{"compound": "InAl3BP5", "space_group": "R3m", "system": "on the lattice of InAl3BAs5", "method": "DFT (r2SCAN)", "median optical excitation energy [eV]": 4.637}
{"compound": "CaPdSn", "space_group": "P21/c", "method": "AM05", "density of electronic states g(E) within roughly 0.4 eV on either side of the Fermi level [states/eV per atom]": 0.419}
{"compound": "alpha-germanium(II) selenide", "system": "+1.5% [010] uniaxial strain", "method": "rev-vdW-DF2", "calculated minimum direct band gap [eV]": 0.773, "measured": "unstrained GeSe (orthorhombic layered, Pnma): smallest direct gap = 1.21 eV (300 K, photoreflectance)"}
{"compound": "PdTa2Te5Se", "space_group": "Cm", "method": "optB88-vdW", "mean atomic volume [A^3/atom]": 28.3}
{"compound": "YLu2As3", "space_group": "I4/mmm", "method": "DFT (r2SCAN)", "density of electronic states g(E) within roughly 0.2 eV on either side of the Fermi level [states/eV per atom]": 0.076}
{"compound": "TaAs2BiO10", "space_group": "Fmm2", "system": "at 8 gigapascals", "method": "DFT (r2SCAN)", "a-axis length [Å]": 7.142, "cell parameter along the b axis [Å]": 7.172, "cell parameter along the c axis [Å]": 12.29, "ρ [g/cc]": 7.380, "average distance from each atom to its closest neighbor [Å]": 1.817}
{"compound": "Y4Co2Sn5", "space_group": "C2/m", "system": "(010) plane strained biaxially by -1%", "method": "SevenNet-0 (machine-learned potential)", "strain energy [meV atom⁻¹]": 1.190, "average of the two in-plane principal stresses (tension taken as positive) [GPa]": -0.800}
{"compound": "Pb2MgSe3", "space_group": "Immm", "method": "DFT-PBEsol", "effective mass of electrons [m0]": 0.18}
{"compound": "Mg2Ir4InGe3", "space_group": "P-4m2", "method": "DFT (r2SCAN)", "mean atomic volume [A^3/atom]": 17.6}
{"compound": "C6H18N8O6S2", "space_group": "P-1", "system": "(001) plane strained biaxially by -3.6%", "method": "rVV10", "strain energy [meV atom⁻¹]": 3.015, "average of the two in-plane principal stresses (tension taken as positive) [GPa]": -1.579}
{"compound": "BiGa2FeO6", "space_group": "R3", "system": "lattice fixed to that of BiIn2FeO6", "method": "hybrid DFT (HSE06)", "second-order elastic constant C11 [GPa]": 74.16, "second-order elastic constant C12 [GPa]": 87.99, "second-order elastic constant C13 [GPa]": 27.42, "second-order elastic constant C33 [GPa]": -160.8, "second-order elastic constant C44 [GPa]": 4.84, "max. atomic spin moment m_s [Bohr magnetons]": 4.087}
{"compound": "NbAs2", "space_group": "Pa-3", "method": "DFT-PBEsol", "density of electronic states g(E) within roughly 0.4 eV on either side of the Fermi level [states/eV per atom]": 1.250, "relative energy vs. the C2/m polymorph [meV atom⁻¹]": 776.8}
{"compound": "SiGeO4", "space_group": "Cmmm", "method": "DFT (LDA)", "orientationally averaged effective hole mass (harmonic average) [m0]": 1.245}
{"compound": "TaPt2Ni", "space_group": "I4/mmm", "method": "DFT-PBEsol", "calculated band gap [eV]": 0.00}
{"compound": "Cu2Co2In3Sn", "space_group": "Pmm2", "method": "DFT (LDA)", "magnetic moment [μ_B/atom]": 0.25}
{"compound": "InGa2BSb4", "space_group": "R3m", "method": "mBEEF", "density of electronic states g(E) within roughly 0.2 eV on either side of the Fermi level [states/eV per atom]": 0.061}